DFT (PBEsol) predicts that LiNbRhIn (F4̄3m) has a calculated minimum direct band gap of 1.006 eV.
MS-B86bl predicts that Sc₃CoAl₄ (Im3̄m) has a net magnetization of 0.3 Bohr magnetons per atom.
r²SCAN+SOC gives ordered Mo₁.₅W₀.₅N (Pmm2) (+2% uniaxial deformation along [001], cell otherwise fixed) a density of states within about 0.2 eV of the Fermi energy of 0.373 states/eV per atom, a ΔE vs. the undeformed cell of 8.521 meV atom⁻¹ and a uniaxial stress (tension positive) of 11.02 GPa.
DFT (PBEsol) gives Ca₇MgSeSTe₆ (Pm) an aggregate shear-wave velocity VS of 1.461 km/s and a Debye temperature derived from elastic moduli of 149.9 K.
DFT (PBEsol) gives Ba₂SrMn₂O₈ (R3̄m) (under biaxial strain of -1.5% in the (0001) plane) a calculated VBM–CBM gap of 1.0 eV.
vdW-DF-C09 gives RbTaF₆ (Fm3̄m) an E_f of -3.5 eV/atom.
SevenNet-l3i5 (machine-learned potential) predicts that IrPdNi₂Si₂ (P4mm) has a Hill shear modulus of 57.43 GPa, a Young's modulus (Voigt–Reuss–Hill average) of 160.1 GPa, an elastic constant C11 of 306.9 GPa, an elastic constant C12 of 233.5 GPa, an elastic constant C13 of 198.8 GPa and an elastic constant C33 of 383.2 GPa.
HSE03 gives Ga₂S₂Te (I4₁md) (+3% uniaxial deformation along [100], cell otherwise fixed) a calculated VBM–CBM gap of 2.8 eV.
DFT-LDA predicts that NbAs (I4₁md) has a lowest optical-branch frequency at the BZ center (negative for an imaginary mode) of 152.0 cm^-1.
hybrid DFT (HSE06) gives SrPdZnGa (R3m) (remark: doubtful: it includes the strain energy of another functional's geometry) an E_f of -0.6 eV/atom.
vdW-DF2 gives V₄NiPd (P2/m) a cell volume per atom of 14 Å3/atom.
DFT (PBEsol) gives KNbS₃ (R3̄) a Hill shear modulus of 13.40 GPa, a Young's modulus (Voigt–Reuss–Hill average) of 34.53 GPa, an elastic constant C11 of 73.10 GPa, an elastic constant C12 of 34.98 GPa and an elastic constant C13 of 12.11 GPa.
DFT (PBEsol) predicts that V₆Zn₂C (Immm) (using the V₆Al₂C cell parameters) (remark: doubtful) has an electron-phonon coupling constant λ of 0.257 and a mean free path le of conduction electrons at 300 K of 3.717 nm.
DFT (PBEsol) gives MgGe₂ (R3̄m) a cell volume per atom of 21 Å3/atom.
PET-OMat-S (machine-learned potential) predicts that Nb₆RhGa (Pm3̄) has a cell volume per atom of 17 Å3/atom.
DFT (r2SCAN) predicts that AlBN₂ (Pmc2₁) (under biaxial strain of +1% in the (001) plane) has a ΔE vs. the undeformed cell of 2.633 meV atom⁻¹ and an average in-plane stress (tensile positive) of 5.694 GPa.
hybrid DFT (HSE06) gives BaMgOS (P63mc) a calculated VBM–CBM gap of 4.6 eV.
DFT (r2SCAN) predicts that monoclinic WP₂ (under uniaxial strain of +3% in the [100] direction) has a cell volume per atom of 15 Å3/atom. In the lab, unstrained WP2 (C2/m) shows a volume of 14.60 Å³/atom (diffraction).
DFT (PBEsol) predicts that Eu2Mg4AgAu (Amm2) has an E_f of -0.4 eV/atom.
DFT (PBEsol) predicts that α-CuInSe₂ has a lowest optical-branch frequency at the BZ center (negative for an imaginary mode) of 56.34 cm^-1, an orientation-averaged phonon thermal conductivity at 300 K of 7.816 W/mK, a lattice thermal conductivity perpendicular to the c axis at 300 K of 7.750 W/mK, a c-axis κ_lat at 300 K of 7.950 W/mK and a κl,avg (300 K, no isotope scattering) of 7.880 W/mK. Experiment gives it a thermal conductivity of 3.7 W/(m K) (298 K) and a thermal conductivity of 3.7 W/(m K) (chalcopyrite, 300 K).
DFT (PBEsol) gives ZrNiAl (P63/mmc) an in-plane ρ0 × λ (⊥ c) of 16.35 10⁻¹⁶ Ω m², a ρ0λ along c of 9.216 10⁻¹⁶ Ω m² and a ν_VRH of 0.381.
SevenNet-0 (machine-learned potential) gives CdIn2SnO6 (R3) an elastic constant C44 of 42.33 GPa, a ν_VRH of 0.352, a polycrystalline longitudinal elastic wave velocity vl of 5.463 km/s, an aggregate shear-wave velocity VS of 2.613 km/s and a Debye temperature derived from elastic moduli of 368.0 K.
DFT (PBEsol) predicts that MgV2Te4 (C2/m) has a lowest optical-branch frequency at the BZ center (negative for an imaginary mode) of 78.95 cm^-1.
DFT (PBEsol) predicts that Ag₃Au (P6₃/mmc) has a calculated VBM–CBM gap of 0.0 eV.